compound & symmetry & functional & volume [Å³ per atom] & measured \\
\hline
Sr$_{3}$Mg$_{6}$Zn$_{5}$ & Pmmn & r2SCAN meta-GGA & 24.0 & - \\
Y$_{2}$TiIr$_{2}$ & C2/c & r2SCAN meta-GGA & 21.1 & - \\
Ba$_{2}$Cu$_{3}$Zn & Fmmm & r2SCAN meta-GGA & 25.5 & - \\
PtTiS$_{4}$ & C2/m & r2SCAN+rVV10 & 19.4 & - \\
SrAu$_{3}$Be & P4/nmm & r2SCAN meta-GGA & 20.0 & - \\
KBa$_{4}$B$_{3}$N$_{6}$ & Im-3m & r2SCAN meta-GGA & 18.6 & - \\
Cr$_{4}$N & I4$_{1}$md & r2SCAN meta-GGA & 12.1 & - \\
ZnPdO$_{3}$ & R-3 & r2SCAN meta-GGA & 10.6 & - \\
Tb$_{4}$Si$_{3}$S$_{12}$ & P2$_{1}$/c & r2SCAN meta-GGA & 23.1 & volume 22.68 Å³/atom (diffraction) \\
Pd$_{5}$Au$_{4}$ & C2/m & r2SCAN meta-GGA & 16.0 & - \\
Bi (elemental bismuth) & Cmmm & r2SCAN+rVV10 & 34.0 & Bi (R-3m): volume 35.07 Å³/atom (78 K, diffraction) \\
MnTa$_{3}$(PO$_{4}$)$_{6}$ & P1 & r2SCAN+U & 14.0 & - \\